Calculated properties

Formula, Space group, Case, Functional, Remark, Result, experiment
Li2AuIn, F-43m, -, r2SCAN, -, lattice constant a 6.4785 Å, a = 6.466 Å (diffraction)
gaseous BCl3(AsH3), -, name: (arsine)trichloroboron, ωB97M-V//ωB97X-D3(BJ), DFT may falsely share the charge between the ion's pieces, change in the cation's energy on relaxing from the neutral's geometry (the cation is in loosely held pieces) -1.18 eV, -
Si, Fd-3m, "Ti on Si's site at the 30° Shockley partial, Burgers vector 1/6⟨112⟩, line along ⟨110⟩, glide plane (111), core structure: glide set, with its core atoms paired along the line, one defect per 15.4 Å of line", r2SCAN, this method missed its lab check, "binding energy to the dislocation (positive if they attract, Fermi level 0.14 eV above the valence band) 1.01 eV; binding energy to the dislocation (positive if they attract, Fermi level 0.73 eV above the valence band) 1.01 eV", -
gas-phase dissociative electron attachment e⁻ + Sn(NMe2)2 → Sn(NMe2) + NMe2⁻, -, -, B2GP-PLYP-D3(BJ)//ωB97X-D3(BJ), not checked against measurements, thermochemical threshold energy at 0 K 2.11 eV, -
alpha-Si3N4, P31c, interstitial Zn (Zn_i), r2SCAN with HSE06 band edges, a lower state may be missing; the guest may have taken a host atom's site; an unsure finite-size correction; the host's gap may be too narrow, transition level above valence band (0/-3) 5.50 eV; transition level below conduction band (0/-3) 0.64 eV, -
bare Ru(0001), -, "N atom (bonded to 2 C and Hf, and to Ru of the surface; one of 3 alike) of intact adsorbed Hf(NEtMe)4, coverage 0.63 per nm²", r2SCAN on r2SCAN+rVV10 geometries, -, "Bader charge of N (ground state) -1.22 e; Bader charge of N (with the core hole, counting its charge) -1.19 e; adsorbate's gain of Bader electrons with the core hole (which overstates the charge transfer) 0.63", -
bond scission of adsorbed Al(CH3)Cl2 that gives AlCl2* and CH3* on the Al-terminated (110) surface of Al3Ta, -, -, optB88-vdW//rev-vdW-DF2, the same calculation in rev-vdW-DF2 missed its lab check; the saddle has no imaginary mode on a rigid slab, activation barrier from the adsorbed reactant 0.89 eV; energy of the transition state relative to the gas-phase reactant -1.11 eV, -
scission of the germanium–oxygen bond in GeF3-OSiH3 (a molecular model for the oxide of SiGe) by HCl in water, -, "explicit solvation by 3 extra waters, 1 molar etchant in preassociated form, associative channel", LC-ωPBE-D3(BJ)/SMD//B3LYP-D4, this method missed its lab check, "Gibbs energy of the fifth transition state relative to the separated reactants (Ge-O breaks, 25 °C) -2.1 kJ/mol; Gibbs energy of the product complex relative to the separated reactants (25 °C) -29.6 kJ/mol", -
gaseous SnMe3(OMe), -, name: methoxotrimethyltin, r2SCAN-D4//ωB97X-D3(BJ), not checked against measurements, vertical ionization energy 8.63 eV; adiabatic ionization energy 8.31 eV, -
"clean Si0.5Ge0.5(001)-2×1, strained to the lattice of Si (−2.0%)", -, "reaction BH3(g) → BH2* + H* (dissociative adsorption; BH2 goes to the Si atom and H to the Ge atom) at the two atoms of one dimer (bare Si and bare Ge), 2.36 nm² cell", HSE06-D3(BJ)//r2SCAN+rVV10, r2SCAN+rVV10 missed its lab check on barriers; one random arrangement of the alloy, activation barrier (from the adsorbed state) 0.08 eV; transition-state energy (relative to the separated reactants) -1.69 eV; reverse barrier 0.05 eV, -
amorphous SiOCN with 11 at.% H (Si40O40N18C10H14 model), -, "one NH3 molecule, at one cell's bottleneck, in a ring of 8 Si, 1 C, 2 N and 5 O atoms, centred 2.03 Å from the nearest atom of the undisturbed glass, closest contact H to H 2.07 Å", rev-vdW-DF2 on r2SCAN+rVV10 geometries, not checked against measurements; the glass is a bond-switching model, "barrier to permeation (highest point of the easiest path through the glass, relative to the free gas) 0.27 eV; barrier to diffusion (highest point of the easiest path through the glass, relative to the lowest site) 0.97 eV", -
clean (111) facet of Cu, -, "reaction C5H9O2* + H2 → tBuCOOH + H* at a full inhibitor layer of pivalic acid (bound by tBuCOOH → C5H9O2* + ½ H2; 3.4 per nm²), lateral cell area: 1.48 nm²", rev-vdW-DF2//r2SCAN+rVV10, r2SCAN+rVV10 missed its lab check on layers' densities and losses, activation barrier (from the adsorbed state) 0.69 eV; transition-state energy (relative to the separated reactants) 0.56 eV; reaction energy (from the separated reactants to the adsorbed products) 0.02 eV; reaction energy (from the separated reactants to the separated products) 0.40 eV; desorption energy of the gaseous product 0.38 eV, -